Formula & Symmetry & Method & Result & experiment \\
\hline
HfNbSnB & P-6m2 & r2SCAN meta-GGA & density ρ 9.59 g cm⁻³; decomposition energy ΔE$_d$ (compound minus competing phases) 48 meV/atom; cohesive energy 6.14 eV atom⁻¹; total density of states (TDOS) at E$_F$ 0.29 per eV per atom & - \\
Ba2TbSbO6 & Fm-3m & r2SCAN meta-GGA & volume 15 Å3/atom & volume = 15.09 Å³/atom (diffraction) \\
Mn1 S5 Sr3 & P6$_3$/m, hexagonal & r2SCAN meta-GGA & density ρ 3.87 g cm⁻³; decomposition energy ΔE$_d$ (compound minus competing phases) 113 meV/atom; cohesive energy 4.39 eV atom⁻¹ & - \\
Cu2 K4 Sb3 Te8 & P$\bar{3}$m1, trigonal & r2SCAN meta-GGA & formation enthalpy -0.6 eV atom⁻¹ & - \\
La1 S6 Y3 & P2$_1$/m, monoclinic & r2SCAN meta-GGA & volume 24 Å3/atom & - \\
Mg1 Mn2 O4 & I4$_1$/amd, tetragonal & DFT (PBE) & volume 11 Å3/atom & volume = 10.88 Å³/atom (diffraction) \\
Fe1 Pd3 & P6$_3$/mmc, hexagonal & r2SCAN meta-GGA & density ρ 10.82 g cm⁻³; decomposition energy ΔE$_d$ (compound minus competing phases) 10 meV/atom; cohesive energy 4.39 eV atom⁻¹; total density of states (TDOS) at E$_F$ 0.45 per eV per atom & - \\
Cu1 Lu1 S2 & P3m1, trigonal & r2SCAN meta-GGA & K$_0$ 84 GPa & - \\